DFT results

formula; space group; case; functional; atomic volume [Å³/atom]; expt.
Au2InAl2; P63/mmc; -; r²SCAN; 19.8; -
full-Heusler Sr2AuBi; -; nonmagnetic calculation; r2SCAN+rVV10; 30.9; -
BaSO4; I4/mmm; -; HSE06; 47.8; BaSO4 (Pnma): volume 14.44 Å³/atom (diffraction)
Eu1 Ga1 Sn1; P6_3/mmc, #194; -; r²SCAN; 26.7; volume 26.69 Å³/atom (292 K, diffraction)
Be2 Co4 Si1 Ti1; I4/mmm, #139; -; r²SCAN; 10.0; -
orthorhombic CsPbBr3; Pnma; -; r2SCAN+rVV10; 39.1; volume 39.83 Å³/atom (diffraction)
I7 Sb1 Se2; P2_1/m, #11; -; r2SCAN+D4; 39.5; -
Cr1 La1 O1 S2; Pnma, #62; -; GGA-PBE; 17.7; volume 17.41 Å³/atom (diffraction)
Ba3 O9 Ra1 Ta2; P321, #150; -; GGA-PBEsol; 17.0; -
HfNi2ZnSb2; R3m; -; r²SCAN; 18.0; -
Cl6 Rh1 V1; Fdd2, #43; -; GGA-PBE; 24.6; -
wurtzite CuCl; P63mc; -; r²SCAN; 19.2; volume 21.25 Å³/atom (diffraction)
Co2RhPt2; P4/m; -; r²SCAN; 13.5; -
Ni1 Pt2 Sc3 Sn3; P-62m, #189; -; r²SCAN; 18.7; -
Pt1 Sm1 Sn1; P-62m, #189; -; GGA-PBE; 22.8; -
O6 Pb3 W1; Cmc2_1, #36; -; GGA-PBE; 20.6; -
Cu1 S2 Sc1; R3m, #160; -; r²SCAN; 18.5; Cu1 S2 Sc1 (P3m1): volume 18.40 Å³/atom (diffraction)
CaZnTl; P-6m2; -; r²SCAN; 24.1; -
Li2 O7 Os2 Sr1; I4/mmm, #139; -; r²SCAN; 11.1; -
Hg1 O3 Si1; Pnma, #62; -; r²SCAN; 15.3; -
Mn3CP; Cmcm; -; r²SCAN; 11.0; -
YNi2B2; I4/mmm; -; LDA; 10.8; -
Al2 Ir1 Pt1; Fm-3m, #225; -; r²SCAN; 13.9; -
Ir1 Sn1 Zr1; P-62c, #190; -; GGA-PBE; 19.5; Ir1 Sn1 Zr1 (P-62m): volume 18.88 Å³/atom (diffraction)
Cu3Au-type VPt3; -; -; r2SCAN+rVV10; 14.7; volume 14.59 Å³/atom (diffraction)
NiI2; Fd-3m; -; r2SCAN+rVV10; 28.9; -
As3 V5; Pnma, #62; nonmagnetic calculation; r2SCAN+rVV10; 14.0; -
Fe1 Ni1 Y1; Imma, #74; -; r²SCAN; 16.1; -
alpha-lithium boron nitride; -; -; r²SCAN; 9.3; volume 9.45 Å³/atom (diffraction)
Co3 Cr1 Li4 O8; P3m1, #156; -; r2SCAN+U; 8.2; -
Ba2 O4 Tc1; Pbam, #55; -; HSE06; 16.0; -
C2 Ca1 O6 Rb2; R-3m, #166; -; r²SCAN; 14.7; -